First-principles data

CaWO4 (I41/a), on the r2SCAN structure by PBEsol with ACBN0's U's → calculated band gap 5.25 eV
monoclinic In2Ag2GeSe6 (Cc) by rVV10 → volume 27.5 Å³ per atom; vs lab value: volume 25.76 Å³/atom (diffraction)
pyrite-type osmium diselenide by optB88-vdW → lattice constant a 6.036 Å; vs lab value: a = 5.94 Å (C2 (pyrite type), diffraction)
Heusler SnCuRh2 by RPBE → volume 15.3 Å³ per atom; vs lab value: volume 14.51 Å³/atom (diffraction)
CdCl2-type nickel chloride (R-3m) by AM05 (remark: it relaxed far from the starting structure) → magnetic moment 0.67 μB per atom
bixbyite lutetium oxide by HSE06+D3 → bulk modulus 167 GPa; vs lab value: bulk modulus 144 GPa (powder, equation of state)
wolframite-type iron tungstate by BEEF-vdW → lattice constant a 4.741 Å, lattice constant b 5.789 Å, lattice constant c 5.006 Å, cell angle β 89.27 degrees; vs lab value: a = 4.742, b = 5.716, c = 4.971 Å (single crystal, 300 K, single-crystal XRD, on the paper's own axes)
ZrIr (Pm-3m) by OFR2 → lattice constant a 3.279 Å; vs lab value: a = 3.318 Å (diffraction)
gallium nitride by rev-vdW-DF2 → volume 11.6 Å³ per atom; vs lab value: volume 11.52 Å³/atom (diffraction)
berndtite (tin disulfide) (P-3m1) by BEEF-vdW → lattice constant a 3.720 Å, lattice constant c 6.413 Å; vs lab value: a = 3.64, c = 5.87 Å (trigonal)
cubic cerium hexaboride (Pm-3m) by BEEF-vdW → volume 10.1 Å³ per atom; vs lab value: volume 10.16 Å³/atom (338 K, diffraction)
ScCo2 (Fd-3m) by PBE0 → magnetic moment 0.03 μB per atom
dimorphite (tetraarsenic trisulfide) by rev-vdW-DF2 → elastic constant C33 14.0 GPa, elastic constant C44 7.8 GPa, elastic constant C66 7.2 GPa
monoclinic potassium lead chloride (P21/c) by PBE+D3 (remark: it relaxed far from the starting structure; the highest polar mode's) → TO phonon at Γ 213 cm⁻¹
EuB6 (Pm-3m) by AM05 → isotropic shear modulus 106 GPa, isotropic Young's modulus 260 GPa, isotropic Poisson's ratio 0.226, elastic constant C11 453 GPa, elastic constant C12 10.2 GPa, elastic constant C13 10.2 GPa; vs lab value: C11 415 GPa (single crystal, 200 K, ultrasonic), C12 42 GPa (single crystal, 200 K, ultrasonic)
orthorhombic potassium chromate (Pnma) by DFT (PBEsol) → static dielectric constant 8.4; vs lab value: static permittivity 7.3 (298 K, at 60 MHz)